Simulation summary

BAlP2 [R3m], (11-20) surface, 3.5 Å film by DFT (PBEsol) → ionisation energy 5.69 eV
tin germanide (SnGe) [Pmm2] by DFT (PBE) → mean atomic volume 29.9 Å³/atom
lithium bismuth chloride (LiBiCl$_4$) [C2/m], two-dimensional (2D) nanosheet, number of layers: 1 by PBEsol+D3(BJ) → E$_{vac}$ − E$_{CBM}$ 4.65 eV
niobium tungsten silicide (NbWSi$_4$) [C2/m], Ga on the Si site (next to 2 Nb, 5 Si and 3 W), Ga doping level: 12.5% by DFT (PBE) → lattice parameter a 8.775 Å, b lattice parameter 3.261 Å, lattice parameter c 6.539 Å, avg. dopant–NN distance (10 neighbors) 2.696 Å, relative change in mean atomic volume 1.787 %
Bi$_2$OSe$_2$ [P4/nmm], (100)-oriented surface, 4.0 Å thick film by HSE06@PBE → ionisation energy 6.04 eV
WSSe [R3m], two-dimensional (2D) nanosheet, 4 layers thick by PBE+D3(BJ) → average distance from each atom to its closest neighbor 2.454 Å, thickness d from the bottommost to the topmost atom 22.08 Å, average layer-to-layer distance 6.271 Å
half-Heusler NiScSb, neutral interstitial Sb, 24-atom supercell by DFT (PBEsol) → calculated energy separation between the highest filled and lowest empty states 0.000 eV, calculated largest energy gap near the Fermi level 0.202 eV [measured: undoped NiScSb (F-43m): band gap = 0.38 eV (Arrhenius fit of resistivity)]
In$_2$Ga$_2$P$_3$Bi [Cm], (010)-oriented surface, 8.2 Å thick film by DFT (PBEsol) → ionisation energy 4.78 eV
Ni$_4$As$_3$Se$_5$ [R3], neutral As antisite on the Ni site (next to 3 As and 3 Se), 24-atom supercell by DFT (PBEsol) → D(E) averaged from about 0.4 eV below to about 0.4 eV above E$_F$ 0.501 states/eV per atom
PdNiZn$_2$ intermetallic [Pmmm], (110)-oriented surface, 6.5 Å thick film by r2SCAN meta-GGA → work function 4.72 eV
C54 TiGe$_2$ [Fddd], (010)-oriented surface, 10.8 Å thick film by DFT-LDA (remark: doubtful: it includes the strain energy of another functional's geometry) → surface energy per unit area 1.63 J/m^2
LuScSi2O7 [C2] by DFT (PBEsol) → mean atomic volume 12.0 Å³/atom
yttrium scandium boride (Y$_3$ScB$_8$) [P6/mmm] by vdW-DF-C09 → D(E) averaged from about 0.4 eV below to about 0.4 eV above E$_F$ 0.340 states/eV per atom
FeCoPd$_2$ intermetallic [Pmmm], (110)-oriented surface, 8.8 Å thick film by PW91 → total magnetic moment per atom 1.42 μ_B/atom
gallium aluminum oxide (GaAlO$_3$) [Cm] by DFT (PBEsol) → lattice parameter a 12.07 Å, b lattice parameter 2.981 Å, lattice parameter c 5.720 Å
zinc-blende BP [F-43m] by DFT (PBEsol) → calculated largest energy gap near the Fermi level 1.116 eV, calculated energy separation between the highest filled and lowest empty states 1.116 eV [measured: band gap = 2.0 eV (300 K)]
aluminum nitride (AlN), film, in (0001) orientation,, t ≈ 15 Å, outermost Al atoms replaced with In by r2SCAN+D3(BJ) → E$_{vac}$ − E$_{CBM}$ 2.16 eV
diamond-cubic Ge [Fd-3m] by PET-OMat-S (machine-learned potential) → mean atomic volume 24.0 Å³/atom [measured: volume = 22.63 Å³/atom (298 K, diffraction)]
TiSi [Cmmm], (010) surface, 6.2 Å film by WC → work function 3.60 eV
Zn$_3$S$_2$Se [I-4m2], neutral interstitial S, biaxially strained by -1.5% in the (001) plane, cell of 30 atoms by HSE06@PBE → calculated largest energy gap near the Fermi level 2.909 eV, calculated energy separation between the highest filled and lowest empty states 2.909 eV
indium aluminum arsenide (InAl$_2$As$_3$) [P3m1], (11-20)-oriented surface, 8.2 Å thick film by WC (remark: doubtful: it includes the strain energy of another functional's geometry) → surface energy per unit area 0.64 J/m^2
hafnium zirconium titanium nitride (HfZrTi$_2$N$_4$) [Cmmm], W on the Hf site, on 1 of 4 sublattice sites by MACE-MPA-0 (machine-learned potential) → energy of substitution 3.23 eV
tetragonal InLiO$_2$, (100)-oriented surface, 8.7 Å thick film by r2SCAN meta-GGA → surface energy per unit area 0.90 J/m^2
Li3Si2 [P4/mbm] by DFT (PBEsol) → D$_{calc}$ 1.674 g/cc, average distance from each atom to its closest neighbor 2.514 Å, lattice parameter a 7.304 Å, lattice parameter c 2.863 Å, average distance between Li and its 4 nearest neighbours 2.699 Å
Al6P5N [P31m] by DFT (PBEsol) → calculated VBM–CBM gap 1.44 eV
iridium phosphide (Ir$_2$P) [Fm-3m], neutral O interstitial, 24-atom supercell by DFT (PBE) → D(E) averaged from about 0.4 eV below to about 0.4 eV above E$_F$ 0.390 states/eV per atom
NaAgLi2S2 [P-4m2] by PBE+D3 → mixing enthalpy with respect to F-43m NaLiS and F-43m AgLiS 12.23 meV/atom
gallium nitride (GaN) [Cmc2$_1$], C on the N site, 12.5% C doping, +1.2% biaxial strain in the (11-20) plane by r2SCAN meta-GGA → calculated largest energy gap near the Fermi level 2.252 eV, calculated energy separation between the highest filled and lowest empty states 0.000 eV [measured: undoped GaN (P63mc): band gap = 3.39 eV (bulk)]
HfMg$_2$SiAs$_4$ [I-4], Al on the Si site, on 1 of 4 sublattice sites by mBJ → calculated largest energy gap near the Fermi level 1.356 eV, calculated energy separation between the highest filled and lowest empty states 0.000 eV
Li3Cl2I [I4/mmm], (110) surface, 11.0 Å film by r2SCAN meta-GGA → ionisation energy 6.64 eV
SnGe$_3$Si$_2$N$_8$ [Pm], Al on the Ge site (site 2 of 3), on 1 of 6 sublattice sites by DFT (PBE) (remark: doubtful: the moment doesn't fit the electron count, so bands are partly filled on this k-mesh) → total spin moment per cell 0.510 μB, maximum local spin moment 0.121 μB
Pd3Li [Pm-3m], (111) surface, 9.0 Å film by DFT (PBE) → work function 4.67 eV